Calculated properties

[optB88-vdW] YCuSi (space group P4/nmm), at 6 GPa: calculated bandgap energy = 0.0 eV
[HSE06 hybrid DFT] orthorhombic manganese gold silicide (Mn2Au5Si) (space group Pbam): calculated bandgap energy = 0.0 eV
[DFT (PBEsol)] Ta7V (space group Pmmm), +1.6% biaxial strain in the (100) plane: calculated bandgap energy = 0.0 eV
[MN12-SX] Pb6S2SeTe3 (space group C2/m), +1.5% biaxial strain in the (001) plane, other dimensions held: calculated bandgap energy = 1.4 eV
[r2SCAN meta-GGA] monoclinic Mg-Pb-Cu-In compound Mg3Pb3Cu4In4 (space group Cm), ordering with Cm symmetry, 38% of pairs unlike: calculated bandgap energy = 0.0 eV
[DFT-LDA] tetragonal Sc-Pt-Co compound ScPtCo2 (space group P4/mmm), ↑↑↓↓ spin order: calculated bandgap energy = 0.0 eV
[GW (G0W0@r²SCAN)] SnTeS4 (space group P-1), +1% biaxial strain in the (100) plane: calculated bandgap energy = 1.6 eV
[MS-PBEl] C6H5NO3 (space group P21/m): calculated bandgap energy = 3.0 eV
[HSE06+D3] monoclinic C4H9NO4Se (space group Pc): calculated bandgap energy = 5.2 eV
[TASK] orthorhombic strontium pyrotantalate (Sr2Ta2O7) (space group Cmc21): calculated bandgap energy = 4.0 eV [experiment: Sr2Ta2O7 (Cmcm): band gap = 4.6 eV (powder)]
[HSE06 hybrid DFT] rhombohedral magnesium lanthanum tantalum oxide (Mg2LaTaO6) (space group R-3): calculated bandgap energy = 5.9 eV
[r2SCAN meta-GGA] Sr4ZnCdO6 (space group C2/m), at 6 GPa: calculated bandgap energy = 1.3 eV
[MVS] tetragonal Cr-Pt compound CrPt3 (space group I4/mmm), NSP calculation: calculated bandgap energy = 0.0 eV
[r2SCAN meta-GGA] FeNi2Au (space group R-3m), -0.75% biaxial strain in the (0001) plane: calculated bandgap energy = 0.0 eV
[HSE06 hybrid DFT] triclinic lead tin mercury telluride (Pb2Sn2HgTe5) (space group P1): calculated bandgap energy = 0.0 eV
[PBE0-1/3] ScPb2TaO6 (space group I4/m): calculated bandgap energy = 5.1 eV
[HSEsol] trigonal strontium calcium nitride (SrCa2N2) (space group P-3m1): calculated bandgap energy = 2.7 eV
[DD-PBE0] rhombohedral PAt3 (space group R-3), (0001) biaxial strain, ε∥ = +1.5%, ε⊥ = 0: calculated bandgap energy = 1.8 eV
[HSE06 hybrid DFT] Heusler MnCo2Si (space group Fm-3m), (111) biaxial strain, ε = +1%: calculated bandgap energy = 0.0 eV [experiment: unstrained MnCo2Si (full-Heusler, Fm-3m): band gap = 0 eV (metallic, no gap)]
[HSE06@PBE] anti-K2NiF4-type K4OBr2: calculated bandgap energy = 2.5 eV
[HSE06 hybrid DFT] Sr2SiO4 (space group I4/mmm): calculated bandgap energy = 5.8 eV
[optPBE-vdW] orthorhombic scandium titanium niobium oxide (ScTi2NbO7) (space group Cmcm), at the lattice parameters of Lu2ScNbO7: calculated bandgap energy = 0.0 eV
[r²SCAN-L] trigonal Ge2Zn2SeTe3 (space group P3m1), at the lattice parameters of Sn2Zn2SeTe3: calculated bandgap energy = 0.2 eV
[sX-LDA] monoclinic BiAs2InSe2Te4 (space group Pm): calculated bandgap energy = 0.3 eV
[HSE06 hybrid DFT] monoclinic lead tin cadmium selenide (PbSn4CdSe6) (space group P2/m), at the lattice parameters of PbSn4ZnSe6: calculated bandgap energy = 0.0 eV
[GW (G0W0@r²SCAN)] tetragonal Tl4CdHgSi2S8 (space group P-42m): calculated bandgap energy = 2.0 eV
[r2SCAN meta-GGA] trigonal barium lanthanum palladium phosphide (BaLaPd2P2) (space group P-3m1), (0001) biaxial strain, ε∥ = -3.6%, ε⊥ = 0: calculated bandgap energy = 0.0 eV
[HSE06 hybrid DFT] monoclinic hafnium titanium platinum selenide (HfTi2PtSe8) (space group P2/m), [100]–[010] shear strain: +3.6% (remark: doubtful): calculated bandgap energy = 0.3 eV
[HSE06 hybrid DFT] trigonal ZnBeSeTe (space group P3m1): calculated bandgap energy = 2.1 eV
[GW (G0W0@HSE06)] Ge2H6O2S (space group Cmcm), -2.25% uniaxial strain along [010]: calculated bandgap energy = 5.7 eV
[HSE06 hybrid DFT] SrZnO2 (space group R-3m), +2% biaxial strain in the (10-10) plane, other dimensions held: calculated bandgap energy = 3.7 eV [experiment: SrZnO2 (Pnma): band gap = 3.95 eV (nanostructure, optical absorption edge)]
[HSE06 hybrid DFT] Ti2MoC2 (space group P-6m2): calculated bandgap energy = 0.0 eV